Computed values

compound  symmetry  system  theory  V/N [A^3/atom]  experiment
AgAlSSe  Cc  -0.75% biaxial strain in the (010) plane  DFT (PBE)  23.2  -
HfZrC2  R-3m  +2% biaxial strain in the (0001) plane  PET-MAD-S 1.6 (machine-learned potential)  13.2  -
CsCl-type PdTi  -  -  DFT (PBE)  16.0  volume = 16.08 Å³/atom (diffraction)
HfSSe₃Sn  No. 156  at 3 GPa  DFT-LDA  21.7  -